When Ti2InCN2 (Cm) (+1% uniaxial strain along [100]) is calculated with GGA-PBE (remark: doubtful: the average over energy may be far from the value at the Fermi level itself, and can even change the other way), the density of states within about 0.4 eV of the Fermi level is 0.293 states/eV per atom.
When TiMo2WTe8 (Pmm2) is calculated with DFT-LDA, the density of states within about 0.4 eV of the Fermi level is 0.426 states/eV per atom.
We ran revPBE on MnTe2 (Pa-3) (+3% biaxial strain in the (110) plane) and found that its density of states within about 0.4 eV of the Fermi level is 0.605 states/eV per atom, its spin polarisation near the Fermi level is -1.65 % and its largest spin moment on one atom is 3.626 μB. As measured, unstrained MnTe2 (pyrite, Pa-3) has an ordered moment of 5 μB (for Mn).
We ran GGA-PBE on W3ReTe8 (P-6m2, #187) (4.5 GPa) (remark: doubtful) and found that its density of states within about 0.4 eV of the Fermi level is 0.286 states/eV per atom.
We ran PBEsol+D3(BJ)+SOC on AlGaNP (Pc, #7) and found that its density of states within about 0.4 eV of the Fermi level is 0.070 states/eV per atom.
We ran LDA (VWN) on Sc2Ge2Te5 (P-3m1, #164) (ordered P-3m1 structure with 14% unlike-atom pairs) and found that its density of states within about 0.4 eV of the Fermi level is 0.219 states/eV per atom.
We ran GGA-PBE on Co4AlSiO8 (F-43m, #216) and found that its density of states within about 0.4 eV of the Fermi level is 0.588 states/eV per atom, its spin polarisation near the Fermi level is -88.36 % and its largest spin moment on one atom is 2.614 μB.
When VNb2N3 (P-62m, #189) is calculated with optB88-vdW, the density of states within about 0.4 eV of the Fermi level is 0.295 states/eV per atom.
When TiW2NbO8 (Pmmm, #47) is calculated with GGA-PBE, the density of states within about 0.4 eV of the Fermi level is 0.496 states/eV per atom, the shear modulus (Hill average) is 107.0 GPa, the Young's modulus (Hill average) is 280.9 GPa, the Poisson's ratio (Hill average) is 0.312, the longitudinal speed of sound in a polycrystal is 7.123 km/s and the transverse speed of sound in a polycrystal is 3.721 km/s.
When MnFeNi (I4mm, #107) is calculated with r²SCAN, the density of states within about 0.4 eV of the Fermi level is 0.649 states/eV per atom and the largest spin moment on one atom is 3.261 μB.
We ran GGA-PBE on Hf5NbN6 (C2/m, #12) (+2% uniaxial strain parallel to [100]) and found that its density of states within about 0.4 eV of the Fermi level is 0.313 states/eV per atom.
When V2WMoS8 (P-6m2) (+2% uniaxial strain along [1-100], other dimensions held) is calculated with PBE+D3(BJ), the density of states within about 0.4 eV of the Fermi level is 0.287 states/eV per atom, the spin polarisation near the Fermi level is -22.19 %, the largest spin moment on one atom is 0.638 μB, the energy relative to the unstrained cell is 4.356 meV/atom and the uniaxial stress, positive in tension is 4.045 GPa.
When NbMo3S8 (Imm2, #44) (+0.5% biaxial strain parallel to (001)) is calculated with r²SCAN+rVV10 (remark: doubtful), the density of states within about 0.4 eV of the Fermi level is 0.228 states/eV per atom.
We ran LAK on Cd5HgTe6 (C2/m, #12) (3 GPa) (remark: doubtful) and found that its density of states within about 0.4 eV of the Fermi level is 0.186 states/eV per atom.
When NbMo2ReS8 (P-6m2) is calculated with PBE+D3(BJ), the density of states within about 0.4 eV of the Fermi level is 0.395 states/eV per atom, the spin polarisation near the Fermi level is 9.05 % and the largest spin moment on one atom is 0.360 μB.
We ran DFT-LDA on Ta3Nb3C2P4 (P-3m1, #164) and found that its density of states within about 0.4 eV of the Fermi level is 0.658 states/eV per atom.
When LaYCo6Sn4 (P6/mmm) is calculated with r²SCAN (remark: doubtful), the density of states within about 0.4 eV of the Fermi level is 0.757 states/eV per atom.
We ran r²SCAN on Co3Ni3Sn4TeS3 (Cm, #8) (-0.8% uniaxial strain parallel to [010]) and found that its density of states within about 0.4 eV of the Fermi level is 0.600 states/eV per atom.
When TaWMoN3 (P-6m2, #187) is calculated with vdW-DF-cx, the density of states within about 0.4 eV of the Fermi level is 0.438 states/eV per atom.
We ran WC on MnFe2Ga (I4/mmm) and found that its density of states within about 0.4 eV of the Fermi level is 0.806 states/eV per atom and its largest spin moment on one atom is 2.192 μB.
When MoTeO6 (Pmn21) is calculated with GGA-PBE (remark: doubtful), the density of states within about 0.4 eV of the Fermi level is 0.189 states/eV per atom.
We ran DFT-LDA on ZrV5CN5 (P3m1, #156) (in the ZrNb5CN5 lattice) and found that its density of states within about 0.4 eV of the Fermi level is 0.609 states/eV per atom.
When Y3Ni6Si2 (Im-3m) is calculated with GGA-PBEsol (remark: doubtful: the average over energy may be far from the value at the Fermi level itself, and can even change the other way), the density of states within about 0.4 eV of the Fermi level is 0.778 states/eV per atom.
We ran GFN1-xTB (tight binding) on SbB7N8 (Pmm2, #25) (in the AlB7N8 lattice) (remark: doubtful: it relaxed to a cell whose proportions differ from the given one's by over 8%) and found that its density of states within about 0.4 eV of the Fermi level is 0.141 states/eV per atom.
When NbRuN2 (P-6, #174) is calculated with GGA-PBE, the density of states within about 0.4 eV of the Fermi level is 0.636 states/eV per atom.
We ran r²SCAN+rVV10 on PbTaCSn (P3m1) and found that its density of states within about 0.4 eV of the Fermi level is 0.501 states/eV per atom.
When Hf2Mo2S3Te5 (Pm, #6) is calculated with PBE+D3(BJ), the density of states within about 0.4 eV of the Fermi level is 0.431 states/eV per atom.
When ordered Ta0.5Nb0.5N (Cm, #8) (-1% biaxial strain parallel to (010)) is calculated with GGA-PBEsol, the density of states within about 0.4 eV of the Fermi level is 0.527 states/eV per atom, the energy relative to the unstrained cell is 2.586 meV/atom and the mean in-plane stress, positive in tension is -2.753 GPa.
When L11 PtCo (R-3m, #166) is calculated with GGA-PBEsol (remark: not the ground state), the density of states within about 0.4 eV of the Fermi level is 1.487 states/eV per atom and the largest spin moment on one atom is 1.750 μB. When PtCo (P4/mmm) is measured, the ordered moment is 1.7 μB (for Co, on a powder).
We ran DFT-LDA on Sn8C7Ge (P3m1, #156) (remark: doubtful) and found that its density of states within about 0.4 eV of the Fermi level is 0.121 states/eV per atom.
We ran rSCAN on Ag3AsO4 (P-43n, #218) (in the Ag3PO4 lattice) (remark: doubtful) and found that its density of states within about 0.4 eV of the Fermi level is 0.052 states/eV per atom.
We ran GGA-PBEsol on TiTaMoAl9 (Fmm2) and found that its density of states within about 0.4 eV of the Fermi level is 0.267 states/eV per atom.